Simulation summary

According to PBEsol, HfSiO4 (hafnium orthosilicate) (space group P4/nbm, tetragonal) (remark: doubtful: two programs disagree under PBEsol) has a formation energy of -3.13 eV per atom. As measured, HfSiO4 (I41/amd) has a formation enthalpy of -2050 kJ/mol (powder, 298 K, drop solution calorimetry).
At the PBEsol level, TaHfSi (space group Fmmm, orthorhombic) shows a density of states within about 0.2 eV of the Fermi level of 0.545 states/eV per atom, a shear modulus (Hill average) of 123.0 GPa, a Young's modulus (Hill average) of 302.1 GPa, a Drude plasma energy (mean over directions) of 3.985 eV, a resistivity times mean free path, ρλ (mean over directions) of 14.26 10⁻¹⁶ Ω m² and a Poisson's ratio (Hill average) of 0.228.
According to r2SCAN+SOC, Al3Ga2PAs4 (space group Imm2, orthorhombic) has a volume of 22.3 Å³ per atom.
At the HSE06+D3(BJ) level, TaWSe3S (space group Pm, monoclinic) shows a computed band gap of 0.00 eV.
At the r2SCAN level, WAu3 (space group P4/nmm, tetragonal) shows a volume of 17.2 Å³ per atom.
According to PBEsol, Li2TlGaTe4 (space group I-4, tetragonal) (-2% [001] uniaxial strain) (remark: without LO-TO splitting) has a highest zone-center phonon frequency of 340 cm⁻¹.
At the PET-OMAD-S+D3(BJ) (machine-learned potential) level, AlSiCN (space group P3m1, trigonal) (-3% biaxial strain parallel to (11-20)) shows a volume of 9.8 Å³ per atom.
At the MACE-MPA-0 (machine-learned potential) level, Ge3Si5 (space group R3m, rhombohedral) shows a volume of 21.4 Å³ per atom.
According to r2SCAN, InNi2Si2 (space group I4/mmm, tetragonal) (in the MgNi2Si2 lattice) has a resistivity times mean free path, ρλ (along c) of 8.149 10⁻¹⁶ Ω m².
According to PBEsol, ScAlN2 (space group P4/nmm, tetragonal) (under an applied pressure of 3 GPa) (remark: without LO-TO splitting) has a highest zone-center phonon frequency of 781 cm⁻¹.
According to r2SCAN, HgZn5Se2Te4 (space group P3m1) has a mean electron effective mass of 0.10 electron masses.
At the MACE-MPA-0 (machine-learned potential) level, RbScHgBr6 (space group P312, trigonal) (remark: without LO-TO splitting) shows a highest zone-center phonon frequency of 218 cm⁻¹.
According to SevenNet-l3i5+D3(BJ) (machine-learned potential), In6NP4As (space group R3, rhombohedral) (+2% biaxial strain parallel to (0001), zero out-of-plane strain) has a lowest optical phonon at the zone centre (negative if imaginary) of 61.37 cm⁻¹.
According to PBEsol+DMFT, V2Se (space group P4/nmm, tetragonal) has a computed band gap of 0.00 eV.
At the r2SCAN level, Rb3K3Hg3Te2Se (space group Imm2, orthorhombic) (under an applied pressure of 2 GPa) shows a volume of 33.0 Å³ per atom.
At the MACE-MPA-0 (machine-learned potential) level, ZrWNb2 (space group Fm-3m) shows a volume of 18.5 Å³ per atom.